Computed values

Li3Fe2SbO6 (Cm) by r²SCAN+U → volume 10 A^3/atom
monoclinic In2NbO5 (Cm) by r2SCAN → volume 14 A^3/atom
SnIr2O6 (P-31m) by r²SCAN+rVV10 → volume 11 A^3/atom
rhombohedral Ca3F4Se (R-3m) by r2SCAN → volume 16 A^3/atom
orthorhombic AgMoNaO4 (Imma) by HSE06 → volume 14 A^3/atom
triclinic Al4Mo6O15 (P1) by r²SCAN+U → volume 11 A^3/atom
monoclinic BaO7W2 (P21/c) by r2SCAN → volume 14 A^3/atom
monoclinic Al3CuO6 (P2/m) by r2SCAN → volume 12 A^3/atom
orthorhombic Ca2O4V (Cmce) by r²SCAN+U → volume 12 A^3/atom
orthorhombic AlGeN3Zn (Pna21) by r2SCAN → volume 11 A^3/atom
cubic B7BrO13Rh3 (F-43c) by r2SCAN → volume 9 A^3/atom
rhombohedral GaNaSn7 (R3m) by r²SCAN+rVV10 → volume 31 A^3/atom
CaCuO2 (Cmmm) by r²SCAN+U+rVV10 → volume 12 A^3/atom
tetragonal Br4I2Sr (I4/mcm) by r²SCAN+rVV10 → volume 36 A^3/atom
GdZn3O4 (P21/m) by r2SCAN → volume 13 A^3/atom
Mg2BeO3 (Pnma) by r2SCAN → volume 9 A^3/atom
tetragonal MnNaO2 (I41/amd) by r²SCAN+U → volume 11 A^3/atom [experiment: MnNaO2 (C2/m): volume 10.70 Å³/atom (diffraction)]
orthorhombic CoFeGaO7Sc2 (Pmma) by r²SCAN+U → volume 11 A^3/atom
Be4BC2N (R-3m) by r2SCAN → volume 8 A^3/atom
hexagonal Cr2SnTe5 (P63/mmc) by r²SCAN+rVV10 → volume 27 A^3/atom
monoclinic Ca2InRu (C2/m) by r2SCAN → volume 26 A^3/atom
monoclinic C3FLi3Mn2O9 (Cc) by r²SCAN+U → volume 10 A^3/atom
monoclinic O5SnSr4 (P21/c) by r2SCAN → volume 17 A^3/atom
triclinic B9BeH3O16 (P1) by r2SCAN → volume 7 A^3/atom
triclinic AlO5ScSi (P-1) by r²SCAN+rVV10 → volume 10 A^3/atom
Bi3SbTe6 (C2/m) by r²SCAN+rVV10 → volume 35 A^3/atom
orthorhombic CoIn2Y (Pmma) by r2SCAN → volume 22 A^3/atom
tetragonal BeMgO8Se2 (P-4) by r2SCAN → volume 15 A^3/atom
orthorhombic CuFeO2 (Pmc21) by HSE06 → volume 12 A^3/atom [experiment: CuFeO2 (R-3m): volume 11.41 Å³/atom (diffraction)]
trigonal CCoMg (P3m1) by r2SCAN → volume 14 A^3/atom
tetragonal BLaRh (P4/nmm) by r2SCAN → volume 20 A^3/atom
CoPd3Ge4 (Pm) by r2SCAN → volume 15 A^3/atom